Task: estimate the GLLB-SC result for C2N2S3 (Pnma) (at 2 GPa).
Answer: calculated band gap 4.0 eV

Measurements on Ca3Ti2O7 (Cmc21) find a band gap of 3.94 eV (single crystal, 300 K, optical absorption).
Q: What does AK13 give for Ruddlesden-Popper Ca3Ti2O7?
A: The calculated band gap is 2.8 eV.

Task: estimate the MS-B86bl result for Ti5Mo4 (P-3m1) (+2.4% biaxial strain in the (10-10) plane).
Answer: calculated band gap 0.0 eV

Q: What does GGA-PBEsol give for CrRh2Te4 (C2/m) (-1% biaxial strain in the (100) plane)?
A: The calculated band gap is 0.0 eV.